Simulation summary

Q: What does DFT-HSE06 give for the (100) surface of Na2AgCl3 in Immm (7.9 Å film)?
A: The calculated smallest direct gap is 3.928 eV.

Task: estimate the MACE-MPA-0 (machine-learned potential) result for RuN2 in Pnnm.
Answer: ΔEf 0.3 eV atom⁻¹

Task: estimate the mBEEF result for a neutral Y-on-Co antisite in YTaCo4B4 in P4/mmm (40-atom cell).
Answer: density of electronic states g(E) within roughly 0.4 eV on either side of the Fermi level 0.498 states/eV per atom

Task: estimate the DFT-PBEsol result for a (100)-oriented CoMnS3 surface in #11 (t_film = 22.6 Å).
Answer: net magnetization 0.5 μB/atom

Task: estimate the Stillinger-Weber (force field) result for CdHg4Se2Te3 in #160.
Answer: K0 46 GPa

Task: estimate the DFT-HSE06 result for α-germanium nitride.
Answer: calculated max. energy gap near EF 3.837 eV and calculated electronic gap between occupied and empty levels 3.837 eV

Q: What does DFT-r2SCAN give for ScPbIO6 in P312?
A: The CBM effective mass is 0.75 m_0.

Q: What does MACE-MPA-0 (machine-learned potential) give for PdNiGe in P-62m?
A: The K0 is 155 GPa.

Q: What does vdW-DF3-opt1 give for cubic BaSnO3 in Pm-3m?
A: The G_Hill is 96.87 GPa, the VRH-averaged elastic modulus E is 238.5 GPa, the Poisson's ratio from the Hill-averaged bulk and shear moduli is 0.231, the longitudinal wave velocity of the polycrystalline aggregate is 6.247 km s⁻¹, the transverse sound velocity vt of the polycrystalline aggregate is 3.694 km s⁻¹ and the θD from elastic constants is 502.8 K.
In experiments on it, the shear modulus is 99.9 GPa (polycrystal, 95% dense, ultrasonic pulse-echo), the Young's modulus is 244 GPa (cubic, ceramic), the Poisson's ratio is 0.22 (cubic, ceramic), the longitudinal speed of sound is 6150 m/s, or 6.15 km/s (cubic, single crystal, 298 K), the transverse speed of sound is 3.82 km/s (polycrystal, 95% dense, 295 K, ultrasonic pulse-echo) and the Debye temperature is 497 K (cubic, single crystal, calorimetric).

Task: estimate the DFT-PBEsol result for the point defect Cr_Mo in Ta3W3Mo in #160 (substituted fraction x = 1/4).
Answer: density of electronic states g(E) within roughly 0.4 eV on either side of the Fermi level 0.593 states/eV per atom

Task: estimate the vdW-DF3-opt2 result for a (100)-oriented W7Ag surface in #65 (t_film = 7.9 Å).
Answer: density of electronic states g(E) within roughly 0.2 eV on either side of the Fermi level 0.772 states/eV per atom

Task: estimate the SevenNet-l3i5 (machine-learned potential) result for CuHfP2 in P4/nmm.
Answer: ΔEf -0.7 eV atom⁻¹